r2SCAN+rVV10 run on MgAl2GeO6 (R-3, No. 148) finished: calculated minimum direct band gap = 5.674 eV
r2SCAN+D3(BJ) run on TiSn3S8 (P3m1), -2% uniaxial strain along [1-100] finished: avg. transverse strain εT = 0.455 %
SCAN run on PtNi3Si4 (Cmc2_1, No. 36) finished: near-Fermi-level density of states (DOS, window half-width ≈ 0.4 eV) = 0.275 states/eV per atom
optB88-vdW run on NbW3Se5Te3 (P3m1, No. 156), uniaxial strain ∥ [0001]: +3% finished: near-Fermi-level density of states (DOS, window half-width ≈ 0.4 eV) = 0.274 states/eV per atom
hybrid DFT (HSE06) run on ReSn3S6Se2 (Pm) finished: net magnetic moment μ = 0.13 μB/atom
DFT (PBEsol) run on Cu2In3Sb2 (C2/m, No. 12) (remark: without LO-TO splitting) finished: highest-frequency Γ mode without LO–TO splitting = 160 cm-1
MACE-MPA-0 (machine-learned potential) run on SrTiNiAs2 (F222, No. 22) finished: volume = 20.6 Å^3/atom
DFT (r2SCAN) run on PdPt4 (C2/m, No. 12), at p = 12 GPa finished: a-axis lattice constant = 9.111 Å, b = 2.743 Å, length of lattice vector c = 6.721 Å, density = 20.15 g/cm^3, mean nearest-neighbour distance = 2.727 Å, shortest center-to-vertex distance in the Pd coordination polyhedron = 2.736 Å
PBEsol+D3(BJ) run on C6H4ClNO (P2_1, No. 4), (100) biaxial strain, ε∥ = +2%, ε⊥ = 0 finished: calculated E_gap = 0.59 eV
HSE06+D3(BJ) run on C16Cl8N2 (P-1, No. 2) (remark: without LO-TO splitting) finished: highest-frequency Γ mode without LO–TO splitting = 2333 cm-1
DFT (PBEsol) run on wurtzite BeO (P63mc), +1.8% shear strain between [11-20] and [1-100] finished: calculated E_gap = 7.57 eV [experiment: unstrained BeO (wurtzite, P63mc): band gap = 10.6 eV]
GFN1-xTB (tight binding) run on Ru9Ni (P-6m2, No. 187) finished: C44 = 41.15 GPa, Hill-averaged Poisson ratio = 0.300, vL (polycrystal) = 4.973 km/s, transverse elastic wave velocity in the polycrystal = 2.656 km/s, Debye temperature from elastic wave velocities = 366.7 K
hybrid DFT (HSE06) run on Ba2OTe (P4/nmm, No. 129), biaxially strained by -2% in the (001) plane finished: a-axis lattice constant = 4.958 Å, length of lattice vector c = 10.13 Å, density = 5.581 g/cm^3, mean nearest-neighbour distance = 2.764 Å, shortest center-to-vertex distance in the Ba coordination polyhedron = 2.445 Å, longest Ba bond length in the first coordination shell = 2.643 Å [experiment: unstrained Ba2OTe (P4/nmm): a = 5.034, c = 9.944 Å (200 K, diffraction)]
DFT (r2SCAN) run on Si7Ge5 (Cm, No. 8) finished: density = 4.619 g/cm^3, mean nearest-neighbour distance = 2.499 Å, a-axis lattice constant = 5.556 Å, b = 4.945 Å, length of lattice vector c = 14.87 Å, β (conventional cell) = 100.0 °
optPBE-vdW run on ZrVMo2N4 (P3m1, No. 156) finished: near-Fermi-level density of states (DOS, window half-width ≈ 0.2 eV) = 0.490 states/eV per atom
DFT (r2SCAN) run on MgZnAl4O8 (Amm2, No. 38) finished: median optical transition energy = 13.38 eV